DFT results

1. GaVC2 (Cm), +3% biaxial strain in the (001) plane: DFT-PBEsol E_strained − E_unstrained 17.14 meV atom⁻¹, average in-plane normal stress (+ tensile, − compressive) 7.639 GPa
2. Ni3Cu3Sn2 (Pm), -0.75% [001] uniaxial strain: RPBE computed Eg 0.00 eV
3. Sr3NP (Pm-3m): MACE-MPA-0 (machine-learned potential) (remark: without LO-TO splitting) maximum zone-center phonon frequency (no LO-TO splitting) 202 cm⁻¹
4. KLaHfZrO6 (I-4): MACE-MPA-0 (machine-learned potential) heat of formation -3.36 eV atom⁻¹
5. CuAl (P3m1): DFT-PBEsol in-plane ρλ product 10.16 10⁻¹⁶ Ω m², out-of-plane (c-axis) ρλ product 9.751 10⁻¹⁶ Ω m²
6. WMo3Te8 (Pmm2), biaxial ε∥ = +0.8%, (010) plane: rev-vdW-DF2 largest Mo–ligand distance in the first coordination shell 2.739 angstrom, εzz (z normal to the (010) plane) -0.411 %
7. WSi (P-6m2): DFT-PBE (remark: without LO-TO splitting) maximum zone-center phonon frequency (no LO-TO splitting) 394 cm⁻¹
8. NbW2GeSi5 (Cm): DFT-PBE (remark: doubtful: it includes the strain energy of another functional's geometry) heat of formation -0.32 eV atom⁻¹
9. CaLaAl2O6 (Fm-3m): MACE-MPA-0 (machine-learned potential) (remark: without LO-TO splitting) maximum zone-center phonon frequency (no LO-TO splitting) 733 cm⁻¹
10. VCrBr6, nanosheet: DFT-PBEsol maximum local spin moment 2.919 μ_B
11. Al4As3Sb (Cm): GFN1-xTB (tight binding) (remark: without LO-TO splitting) maximum zone-center phonon frequency (no LO-TO splitting) 366 cm⁻¹
12. Mg4IBr7 (Cm): DFT (r2SCAN) volumetric mass density 3.961 g/cm^3, nearest-neighbor distance averaged over all atoms 2.657 angstrom, cell length a 12.55 angstrom, unit cell dimension b 7.885 angstrom, length of lattice vector c 9.019 angstrom, lattice parameter β (conventional cell) 132.6 degrees
13. KNa3NiO3 (Cc): PBE+U cell length a 11.72 angstrom, unit cell dimension b 5.898 angstrom, length of lattice vector c 7.998 angstrom, lattice parameter β (conventional cell) 110.4 degrees
14. HfTi2V2N5 (R-3m), +1.6% uniaxial strain along [0001]: revTPSS computed Eg 0.00 eV
15. CeAgSb2 (P4/nmm): DFT (LDA) (remark: doubtful) mean density of states in a window of roughly ±0.2 eV centred on EF 1.421 states/eV per atom, spin polarization near the Fermi level 78.24 %
16. Pd4AuAgSn4 (Pm): SevenNet-l3i5 (machine-learned potential) V/N 20.1 Å^3/atom
17. WRu3 (Pm-3m): BLYP mean density of states in a window of roughly ±0.2 eV centred on EF 0.987 states/eV per atom, mean Fermi velocity ⟨vF⟩ 4.623 10⁵ m/s, polycrystalline shear modulus in the Voigt-Reuss-Hill approximation 141.8 GPa, modulus of elasticity (Hill average) 362.6 GPa, c11 396.3 GPa, c12 211.3 GPa
18. Ge9Si (R3m): DFT-PBE V/N 23.7 Å^3/atom
19. spinel MgIn2S4: PET-OMat-S (machine-learned potential) V/N 23.1 Å^3/atom; vs expt.: volume 21.80 Å³/atom (diffraction)
20. In3Al3P4As2 (Cm), biaxial ε∥ = +1.6%, (010) plane: PBEsol+D3 conduction-band effective mass 0.11 m_0
21. hexagonal GaP: MS2 computed direct gap Eg,dir 1.776 eV; vs expt.: GaP (wurtzite, P63mc): band gap 2.13 eV (nanostructure, 4 K)
22. wolframite-type FeWO4, sheared by +1.5% between the [100] and [010] axes: DFT-PBE mean density of states in a window of roughly ±0.4 eV centred on EF 0.452 states/eV per atom, spin polarization near the Fermi level -99.80 %, maximum local spin moment 3.555 μ_B; vs expt.: FeWO4 (P2/c): ordered moment 4.75 μB (for Fe, at 30 K, by neutron diffraction, on a powder)
23. SnSi2Ge3 (P3m1), biaxial ε∥ = +2%, (0001) plane: DFT-PBEsol cell length a 4.129 angstrom, length of lattice vector c 9.877 angstrom, volumetric mass density 4.472 g/cm^3, nearest-neighbor distance averaged over all atoms 2.444 angstrom, shortest Ge–neighbor distance in the first coordination shell 2.389 angstrom, largest Ge–ligand distance in the first coordination shell 2.646 angstrom
24. GeSiO4 (I41md), +0.75% uniaxial strain along [001]: DFT-PBEsol conduction-band effective mass 0.34 m_0
25. LiKF2 (P4/mmm): SevenNet-0 (machine-learned potential) heat of formation -2.56 eV atom⁻¹
26. Cd5ZnS3Se3 (P3m1): DFT-PBEsol θD from elastic constants 210.6 K
27. InAlO3 (Cm): HSE06@PBE computed direct gap Eg,dir 3.725 eV
28. Zn4SSe2Te (I-4), +2.25% [100] uniaxial strain, lateral dimensions fixed: PET-OMAD-S (machine-learned potential) E_strained − E_unstrained 2.958 meV atom⁻¹, tension-positive uniaxial stress 1.837 GPa
29. Al2CS (R3m), -3.6% biaxial strain in the (0001) plane, other dimensions held: PBE+D3 (remark: doubtful) hole effective mass mh* harmonically averaged over directions 0.514 m_0
30. In3GaTe2Se2 (Cm), -1.5% uniaxial strain along [100], other dimensions held: PBE+D3(BJ) E_strained − E_unstrained 0.947 meV atom⁻¹, tension-positive uniaxial stress -0.472 GPa
31. CuGaTi2Se6 (P4/mmm): PBEsol+U (remark: doubtful) electronic density of states at the Fermi level N(EF) 0.349 states/eV per atom
32. FeAl (Pm-3m), biaxial ε∥ = +0.8%, (001) plane: revPBE V/N 12.3 Å^3/atom; vs expt.: unstrained FeAl (Pm-3m): volume 12.32 Å³/atom (diffraction)